With CHGNet 0.3.0 (machine-learned potential), we obtain for hexagonal zinc(II) selenide a mean atomic volume of 24 Å^3/atom. When it is measured, the volume is 22.39 Å³/atom (diffraction).
With PBE, we obtain for LiPbOF (No. 129) a mean atomic volume of 13 Å^3/atom.
With rev-vdW-DF2, we obtain for trigonal tellurium (No. 154) (-0.8% (0001) biaxial strain) a mean atomic volume of 33 Å^3/atom. Measurements on unstrained Te (P3221) find a volume of 33.77 Å³/atom (diffraction).
With PBEsol, we obtain for ScLi (No. 123) a mean atomic volume of 22 Å^3/atom.
Calculations on PtTiSi (No. 216) (pressurized to 16 GPa) with r2SCAN yield a mean atomic volume of 16 Å^3/atom.
Calculations on FeAuO2 (No. 12) with MACE-MPA-0 (machine-learned potential) (remark: doubtful) yield a mean atomic volume of 13 Å^3/atom.
Calculations on YMgKN2 (No. 115) (pressurized to 3 GPa) with TPSS yield a mean atomic volume of 20 Å^3/atom.
With PBE+D3(BJ), we obtain for RhNiCl6 (No. 5) a mean atomic volume of 21 Å^3/atom.
Calculations on copper antimony disulfide (No. 166) with PBEsol yield a mean atomic volume of 18 Å^3/atom. Experimentally, CuSbS2 (Pnma) has a volume of 20.69 Å³/atom (diffraction).
With r2SCAN+rVV10, we obtain for Cd3ZnO4 (No. 215) (-0.5% (001) biaxial strain) a mean atomic volume of 15 Å^3/atom.
With PBEsol, we obtain for TeMoO6 (No. 123) (pressurized to 4.5 GPa) a mean atomic volume of 13 Å^3/atom.
With PBE+D3(BJ), we obtain for 3R-tantalum(IV) sulfide a mean atomic volume of 19 Å^3/atom. In experiments on TaS2 (Fmm2), the volume is 35.06 Å³/atom (diffraction).
Calculations on hexagonal boron nitride (ε_[1-100] = +3%, uniaxial) with GFN1-xTB (tight binding) yield a mean atomic volume of 9 Å^3/atom. In experiments on unstrained BN (P63/mmc), the volume is 9.04 Å³/atom (diffraction).
With SevenNet-0+D3(BJ) (machine-learned potential), we obtain for BaMgS2O7 (Ama2) a mean atomic volume of 13 Å^3/atom.
With PBE, we obtain for In3Au2Pd (No. 160) (+1.5% (0001) biaxial strain) a mean atomic volume of 23 Å^3/atom.
With PBEsol, we obtain for Al3NPAs (No. 156) a mean atomic volume of 18 Å^3/atom.
With PET-OMAD-S (machine-learned potential), we obtain for NbVTl6O8 (No. 38) (+0.8% (001) biaxial strain) a mean atomic volume of 20 Å^3/atom.
With PBEsol, we obtain for In2PSb (No. 160) (pressurized to 1 GPa) a mean atomic volume of 29 Å^3/atom.
With PBEsol, we obtain for Mn3AlC (Pm-3m) (no spin) a mean atomic volume of 10 Å^3/atom.
Calculations on GaInNSb (No. 25) with PET-OMAD-S (machine-learned potential) yield a mean atomic volume of 21 Å^3/atom.
Calculations on potassium lutetium sulfide (No. 166) with SevenNet-0 (machine-learned potential) yield a mean atomic volume of 25 Å^3/atom. When it is measured, the volume is 24.61 Å³/atom (301 K, diffraction).
Calculations on AlGa5N6 (No. 156) with r2SCAN yield a mean atomic volume of 11 Å^3/atom.
With r2SCAN+rVV10, we obtain for SnMoS4 (P-6m2) a mean atomic volume of 20 Å^3/atom.
With PBEsol, we obtain for FeCo (No. 156) a mean atomic volume of 11 Å^3/atom. In experiments on FeCo (Pm-3m), the volume is 11.66 Å³/atom (diffraction).